{"formula": "monoclinic Sr3Cu2Ga7", "sg": "C2/m", "case": "(100) surface, film 4.6 angstroms in thickness", "xc": "r²SCAN", "mean nearest-neighbour distance [Å]": 2.664, "geometric slab thickness excluding atomic radii [Å]": 3.592, "shortest interatomic distance [Å]": 2.415}
{"formula": "monoclinic Mn2Pd3Au6", "sg": "C2/m", "case": "(001) surface, film 9.8 angstroms in thickness", "xc": "optB86b-vdW", "density of electronic states g(E) within roughly 0.2 eV on either side of the Fermi level [states/eV per atom]": 0.413, "spin polarization near the Fermi level [%]": -19.29, "largest local spin magnetic moment μ_spin [μ_B]": 4.010}
{"formula": "monoclinic CaMg3Zn8", "sg": "Cm", "xc": "PBEsol", "density of electronic states g(E) within roughly 0.4 eV on either side of the Fermi level [states/eV per atom]": 0.305}
{"formula": "YbTaO4", "sg": "P2/c", "xc": "PBEsol", "volume per atom [Å3/atom]": 11.6, "observed": "volume = 11.96 Å³/atom (diffraction)"}
{"formula": "tetragonal La2AuAl7", "sg": "P4mm", "case": "Pb incorporated on the Al sublattice (Pb_Al) (site 2 of 5), 1 out of 28", "xc": "HSEsol", "density of electronic states g(E) within roughly 0.4 eV on either side of the Fermi level [states/eV per atom]": 0.331}
{"formula": "tetragonal MoFe4", "sg": "I4/m", "xc": "r²SCAN", "remark": "doubtful", "unit-cell parameter a [Å]": 6.494, "length of lattice vector c [Å]": 2.930, "volumetric mass density [g/cm3]": 8.581, "mean nearest-neighbour distance [Å]": 2.502, "shortest interatomic distance [Å]": 2.488}
{"formula": "chalcopyrite CuAlSe2", "sg": "I-42d", "case": "Ni incorporated on the Al sublattice (Ni_Al), 1 out of 10", "xc": "PBEsol", "remark": "doubtful: the moment doesn't fit the electron count, so bands are partly filled on this k-mesh", "total magnetization of the cell [μ_B]": 2.337, "largest local spin magnetic moment μ_spin [μ_B]": 1.011}
{"formula": "Mg2Pt6B", "sg": "Fm-3m", "xc": "TASK", "density of electronic states g(E) within roughly 0.4 eV on either side of the Fermi level [states/eV per atom]": 0.460}
{"formula": "tetragonal ThIrSi3", "sg": "I4mm", "case": "(100) surface, film 6.4 angstroms in thickness", "xc": "r²SCAN", "surface energy γ [J/m^2]": 1.41}
{"formula": "orthorhombic Pd3Se", "sg": "Cmcm", "case": "N incorporated on the Se sublattice (N_Se), 1 out of 8", "xc": "r²SCAN", "average distance from the dopant site to its 6 nearest neighbors [Å]": 2.309, "change in average atomic volume [%]": -2.921}
{"formula": "trigonal MgCd2Zn3S6", "sg": "P31m", "xc": "PBEsol", "static εr": 8.8}
{"formula": "BaAgCuSb2", "sg": "P4/nmm", "case": "(100) surface, 7.1 Å film", "xc": "HSE06", "density of electronic states g(E) within roughly 0.2 eV on either side of the Fermi level [states/eV per atom]": 0.363}
{"formula": "monoclinic HfZr2TiS4O4", "sg": "C2", "xc": "SevenNet-l3i5 (machine-learned potential)", "maximum zone-centre vibrational frequency of the computational cell [cm^-1]": 775.7}
{"formula": "tetragonal La2PdCu3Al4", "sg": "P-4m2", "case": "Sn incorporated on the Al sublattice (Sn_Al) (site 1 of 3), 1 out of 16", "xc": "PBEsol", "substitution energy E_sub [eV]": -0.29}
{"formula": "orthorhombic Pt3ZnPb2", "sg": "Cmcm", "xc": "HSE12+SOC", "density of electronic states g(E) within roughly 0.4 eV on either side of the Fermi level [states/eV per atom]": 0.284}
{"formula": "monoclinic Ba3In2BiSb3", "sg": "Cm", "xc": "AM05", "density of electronic states g(E) within roughly 0.4 eV on either side of the Fermi level [states/eV per atom]": 0.231}
{"formula": "monoclinic La5YBi2Te4", "sg": "C2", "xc": "r²SCAN", "formation energy from the elements [eV/atom]": -1.63}
{"formula": "monoclinic InGa4NAs4", "sg": "Cm", "case": "(010) surface, film 7.8 angstroms in thickness", "xc": "r²SCAN", "E_vac − E_VBM [eV]": 5.28}
{"formula": "monoclinic CaLaAgTe3", "sg": "P21/m", "xc": "TASK", "computed bandgap energy [eV]": 1.52}
{"formula": "cubic CuGaGe", "sg": "F-43m", "case": "(110) surface, film 10.2 angstroms in thickness", "xc": "HSE06", "remark": "doubtful: it includes the strain energy of another functional's geometry", "surface energy γ [J/m^2]": 0.79}
{"formula": "cubic BAs", "sg": "F-43m", "case": "(110) surface, 22.0 Å film", "xc": "r²SCAN", "CBM depth below vacuum [eV]": 4.73}
{"formula": "Y2O3", "case": "(001) film, ≈13 Å thick, Y → Gd substitution at the outermost Y sites", "xc": "HSE06", "CBM depth below vacuum [eV]": 1.27}
{"formula": "monoclinic Mg5Pd6Sn", "sg": "P2/m", "case": "(001) surface, film 6.6 angstroms in thickness", "xc": "HSE06", "density of electronic states g(E) within roughly 0.2 eV on either side of the Fermi level [states/eV per atom]": 0.350}
{"formula": "tetragonal Ti4Nb3", "sg": "I4/mmm", "case": "(101) surface, film 9.7 angstroms in thickness", "xc": "r²SCAN", "mean nearest-neighbour distance [Å]": 2.742, "geometric slab thickness excluding atomic radii [Å]": 8.729, "shortest interatomic distance [Å]": 2.698}